Computed values

At the PBEsol with the coupling to phonons level, CaY2SbPo2 (P-3m1, no. 164) shows a Sommerfeld constant γ of 4.61 mJ/(mol K²).

According to r2SCAN meta-GGA, LiNbTe2 (P-3m1, no. 164) has a solar absorptivity of a planar surface of 65 %, a −Re(ε)/Im(ε) at a wavelength of 633 nm of 0.00, an optical reflectance for 633 nm light of 32 %, a T_vis (daylight, 10 nm thick film) of 53 %, a 633 nm reflectivity contrast between light polarizations of 15 points and a second-largest principal plasma energy ħω_p as a fraction of the largest of 0.97.

At the r2SCAN meta-GGA level, K2Hf(BO3)2 (R-3m, no. 166) shows a density of 4.44 g/cm^3, an E_compound − E_competing phases of -40 meV/atom and a cohesion energy of 6.28 eV per atom.

At the r2SCAN+rVV10 level, Na3Br (P4/nmm, no. 129) shows a free-carrier plasma frequency along the direction where it is highest of 4.31 eV and a plasma frequency anisotropy ωp,mid/ωp,min of 7.4.

According to r2SCAN meta-GGA, Na5CuO2S (P4/mmm, no. 123) has a formation energy of -1.27 eV per atom.

In experiments on Nd2Ti2O7 (P21), the volume is 12.26 Å³/atom (293 K, diffraction). At the r2SCAN meta-GGA level, Nd2Ti2O7 (neodymium dititanate) (I-42d, no. 122) shows a volume of 12.5 A^3/atom.

According to r2SCAN meta-GGA, orthorhombic stannous chloride has a net spin moment of 0.00 μ_B/atom.

Experimentally, InSeI (I41/a) has a volume of 36.45 Å³/atom (diffraction). According to HSE06+D3, InSeI (indium selenoiodide) (R3m, no. 160) has a volume of 32.9 A^3/atom.

At the r2SCAN meta-GGA level, Au4Hg2Tl (R-3m, no. 166) shows a net spin moment of 0.00 μ_B/atom.

According to r2SCAN meta-GGA, Zn2H4C(CO3)(OH)2 (Cmm2, no. 35) has a volume of 10.6 A^3/atom.

At the r2SCAN+rVV10 level, Pd4Zn3I (I4/mmm, no. 139) shows a free-carrier plasma frequency along the direction where it is highest of 3.93 eV and a ħω_p,max − ħω_p,min of 2.36 eV.

As measured, IrSbS (tolovkite, P213) has a density of 10.5 g/cm³ (calculated from X-ray cell). At the r2SCAN meta-GGA level, IrSbS (Pmn2_1, no. 31) shows a density of 9.86 g/cm^3, an E_compound − E_competing phases of 35 meV/atom and a cohesion energy of 4.74 eV per atom.